rhombohedral Ti4Cr2AlSn in R-3m, No. 166, at the lattice parameters of Ti4Mo2AlSn by DFT-PBE → calculated band gap Eg 0.00 eV
rhombohedral InGa3O6 in R3, No. 146, uniaxial strain ε = -1.2% along [0001] by PBE+D3(BJ) → calculated band gap Eg 1.80 eV [measured: In0.5Ga1.5O3 (alloy, monoclinic beta-Ga2O3 type (dominant), C2/m): band gap 4.55 eV (film)]
tetragonal YAlN2 in P4/mmm, No. 123 by GW (G0W0 from PBE) → calculated band gap Eg 0.91 eV
orthorhombic RuW2NbO8 in Cmmm, No. 65, uniaxial ε_[001] = +4.5%, ε⊥ = 0 by LAK → calculated band gap Eg 0.00 eV
TiSiO4 in I-4 by GW (G0W0 from LDA) → calculated band gap Eg 7.25 eV
orthorhombic FePtPdNi in Pmmm, No. 47, (001)-plane biaxial strain: +1% by DFT-PBE → calculated band gap Eg 0.00 eV
zinc blende boron phosphide in F-43m, No. 216 by PBEsol+D3 → calculated band gap Eg 1.18 eV [measured: band gap 2.0 eV (zinc blende)]
orthorhombic SnGeO2 in Pmn2_1, No. 31 by rev-vdW-DF2 → calculated band gap Eg 1.42 eV
InGaSe3, sheet, -1% uniaxial strain in its plane, at right angles to a shortest lattice vector by DFT-PBE → calculated band gap Eg 0.41 eV
InAl3N4 in P3m1, on the lattice of InGa3N4 by hybrid DFT (HSE06) → calculated band gap Eg 2.37 eV
monoclinic In3Ga3N4Sb2 in Cm, No. 8, (100)-plane biaxial strain: +1.5% by DFT-PBEsol → calculated band gap Eg 0.00 eV
trigonal In2GaP3 in P3m1, No. 156, +2% biaxial strain in (0001), no Poisson relaxation by PBEsol+D3 → calculated band gap Eg 0.26 eV
tetragonal SnGe4O5 in I4/mmm, No. 139 by DFT (r2SCAN) → calculated band gap Eg 0.00 eV
rhombohedral yttrium oxide (Y2O3) in R-3c, No. 167 by HSE06@PBE → calculated band gap Eg 6.15 eV [measured: Y2O3 (cubic bixbyite, Ia-3): optical gap 5.71 eV (powder, diffuse reflectance)]
Zn2GeHfO6 in R3, +1.6% biaxial strain in the (0001) plane by hybrid DFT (HSE06) → calculated band gap Eg 4.42 eV
rhombohedral Al4Hf3C6 in R-3m, No. 166, (0001)-plane biaxial strain: +0.75% by DFT-PBEsol → calculated band gap Eg 0.00 eV
hexagonal AuCu2Sn in P-6m2, No. 187 by DFT (r2SCAN) → calculated band gap Eg 0.00 eV
tetragonal Ta2NbMo2C5 in I4/mmm, No. 139, (001)-plane biaxial strain: -1% by DFT-PBE → calculated band gap Eg 0.00 eV
hexagonal WMoSe4 in P-6m2, No. 187 by r²SCAN+rVV10 → calculated band gap Eg 1.02 eV [measured: Mo0.5W0.5Se2 (monolayer, P63/mmc): optical gap 1.63 eV (monolayer, 12 K, photoluminescence)]
rhombohedral YSc4N5 in R-3m, No. 166 by hybrid DFT (HSE06) (remark: doubtful: the step to a band edge, which was taken from another method's bands, may not hold here) → calculated band gap Eg 0.88 eV
Na2Li3F5 in I4/mmm by hybrid DFT (HSE06) → calculated band gap Eg 9.22 eV
orthorhombic WPt2Si3 in Pmc2_1, No. 26 by DFT-PBEsol → calculated band gap Eg 0.00 eV
ilmenite-type calcium stannate, under an applied pressure of 3 GPa by DFT-PBEsol → calculated band gap Eg 3.15 eV [measured: CaSnO3 (R-3) at ambient pressure: band gap 4.4 eV (powder, optical absorption)]
B2 potassium bromide by DFT (LDA) → calculated band gap Eg 4.11 eV [measured: KBr (phase not stated): band gap 7.5 eV (50 K)]
cubic barium zirconate in Pm-3m, No. 221 by PW91 → calculated band gap Eg 3.22 eV [measured: band gap 5.1 eV (powder, UV-vis diffuse reflectance)]
monoclinic H2CdGeO4 in Pm, No. 6, (001)-plane biaxial strain: -0.5% by DFT-PBE → calculated band gap Eg 1.43 eV
14H-silicon carbide, (0001)-plane biaxial strain: -1.6% by PBE0@PBE → calculated band gap Eg 3.29 eV [measured: unstrained SiC (4H, P63mc): band gap 3.2 eV (scanning tunnelling spectroscopy)]
quartz (silica) in P3_221, No. 154, (0001)-plane biaxial strain: -0.5% by DFT-PBEsol → calculated band gap Eg 5.76 eV [measured: unstrained SiO2 (quartz, P3121): band gap 9.0 eV (approximate)]
4H-zinc sulfide, starting from the P63mc structure by DFT-PBEsol → calculated band gap Eg 2.12 eV [measured: band gap 3.85 eV (4H)]
tetragonal cadmium tin nitride (CdSnN2) in P-4m2, No. 115, at the lattice parameters of ZnSnN2 by DFT-PBE → calculated band gap Eg 0.00 eV
bayerite H3AlO3 in P2_1/c, No. 14, (100)-plane biaxial strain: -2% by GLLB-SC → calculated band gap Eg 9.58 eV
orthorhombic NbZrTi2Si4 in Pmmm, No. 47 by PBE+rVV10L → calculated band gap Eg 0.00 eV